[PBE+D3(BJ)] hexagonal GaAs [P63/mmc]: V/N = 19 Å3/atom [experiment: GaAs (F-43m): volume = 22.59 Å³/atom (diffraction)]
[GGA-PBE] B2 TiRh: V/N = 15 Å3/atom [experiment: TiRh (P4/mmm): volume = 14.95 Å³/atom (diffraction)]
[GFN1-xTB (tight binding)] monoclinic W3SnS6Se2 [Pm]: V/N = 18 Å3/atom
[MACE-MPA-0 (machine-learned potential)] orthorhombic PtNiGe2 [Pmc21], under biaxial strain of +3.6% in the (001) plane: V/N = 16 Å3/atom
[PET-OMAD-S (machine-learned potential)] rhombohedral ordered Hf0.5Zr0.5N [R-3m], under biaxial strain of -2.25% in the (0001) plane: V/N = 11 Å3/atom
[PBE+D3(BJ)] tetragonal ordered AlAs0.5Sb0.5 [P-4m2], [110] axis strained uniaxially by -2%: V/N = 26 Å3/atom
[AM05] Hg2SeTe [P-4m2], -1.5% uniaxial strain along [001]: V/N = 32 Å3/atom
[GGA-PBE] trigonal InGa2P3 [P3m1], at p = 1.5 GPa: V/N = 23 Å3/atom
[GGA-PBEsol] Pb2NbSnO6 [P4mm]: V/N = 14 Å3/atom
[MACE-MPA-0 (machine-learned potential)] Sn2GeSi [Pm], -1% uniaxial strain along [001]: V/N = 28 Å3/atom
[GGA-PBEsol] monoclinic ordered Zr0.5Ti0.5Si2 [C2/m]: V/N = 15 Å3/atom
[MACE-MPA-0 (machine-learned potential)] orthorhombic KLaZr2O6 [Pmm2], at p = 8 GPa: V/N = 14 Å3/atom
[GGA-PBE] monoclinic GeSi2O6 [C2], under biaxial strain of +0.5% in the (100) plane: V/N = 14 Å3/atom
[vdW-DF-C09] L1₀-ordered AuAg: V/N = 17 Å3/atom
[PET-OMat-S (machine-learned potential)] D022 TaAl3, [110] axis strained uniaxially by -2%: V/N = 16 Å3/atom [experiment: unstrained TaAl3 (I4/mmm): volume = 15.75 Å³/atom (293 K, diffraction)]
[GFN1-xTB (tight binding)] 4H-SiC [P63mc], under biaxial strain of -1.6% in the (11-20) plane: V/N = 11 Å3/atom [experiment: unstrained SiC (R3m): volume = 10.35 Å³/atom (diffraction)]
[PET-MAD-S 1.6 (machine-learned potential)] tetragonal Cs2LiAsI6 [P4/mmm], under biaxial strain of +3% in the (001) plane: V/N = 42 Å3/atom
[r²SCAN] tetragonal ordered PbCl0.4Br1.6 [P4/n]: V/N = 31 Å3/atom
[GGA-PBE] cubic Be5Pd [F-43m], under biaxial strain of -1% in the (110) plane: V/N = 9 Å3/atom
[PET-OMat-S+D3(BJ) (machine-learned potential)] monoclinic LaLuO3 [P21/m], under biaxial strain of +1.2% in the (100) plane: V/N = 14 Å3/atom
[GGA-PBE] Mn6SnGeC2 [P4/mmm], +2% uniaxial strain along [001]: V/N = 12 Å3/atom
[PET-OMAD-S (machine-learned potential)] trigonal ordered Ge0.875Si0.125 [P3m1], [11-20] axis strained uniaxially by -1.5%: V/N = 22 Å3/atom
[GFN1-xTB (tight binding)] rhombohedral ordered AlP0.2As0.8 [R3m]: V/N = 22 Å3/atom
[GGA-PBEsol] rock-salt LiF, [001] axis strained uniaxially by -0.8%: V/N = 8 Å3/atom [experiment: unstrained LiF (Fm-3m): volume = 8.17 Å³/atom (diffraction)]